Calculated properties

When RbLiTeI6 [P312, No. 149] is calculated with PBEsol+D3 (remark: doubtful: it relaxed to a cell whose proportions differ from the given one's by over 8%), the C13 is 10.27 GPa, the C33 is 17.57 GPa, the C44 is 4.97 GPa, the isotropic Poisson ratio (VRH) is 0.407, the polycrystalline longitudinal sound velocity is 2.065 km s⁻¹ and the S-wave velocity of the polycrystalline material is 0.817 km s⁻¹.

When silver phosphate (Ag3PO4) [P-3m1, No. 164] (+0.5% uniaxial strain along [11-20]) is calculated with PET-OMAD-S (machine-learned potential), the lowest optical phonon frequency at Γ (imaginary shown as negative) is 48.68 cm⁻¹.

When FrAu2CuSe2 [C2/m, No. 12] is calculated with GGA-PBEsol, the harmonic average of the effective mass of holes over crystal directions is 0.416 mₑ, the shear modulus (VRH average) is 7.08 GPa, the VRH Young's modulus is 18.38 GPa, the isotropic Poisson ratio (VRH) is 0.299 and the polycrystalline longitudinal sound velocity is 1.807 km s⁻¹.

When CuAu-ordered CuAlSe2 [P-4m2] (-0.8% uniaxial strain along [110]) is calculated with r2SCAN+D3(BJ), the average volume per atom is 21.1 Å3/atom. In experiments on unstrained CuAlSe2 (I-42d), the volume is 21.54 Å³/atom (diffraction).

When YMnFeAl2C [Pmmm, No. 47] is calculated with PET-OMat-S (machine-learned potential) (remark: doubtful: the cell and its end members may not have kept one structure), the ΔE_mix vs. P4/mmm YMn2Al2C and P4/mmm YFe2Al2C is 3.142 meV per atom.

When ZrRu3B [Pm-3m, No. 221] is calculated with HSE, the formation energy per atom is -0.64 eV atom⁻¹.

We ran MS-PBEl on CaIn2SnO6 [R3, No. 146] (+1.5% biaxial strain in the (10-10) plane, other dimensions held) and found that its calculated direct gap Eg,dir is 2.030 eV.

We ran LDA+U on ZnBi2SnO6 [R3, No. 146] and found that its electron band mass is 0.92 mₑ.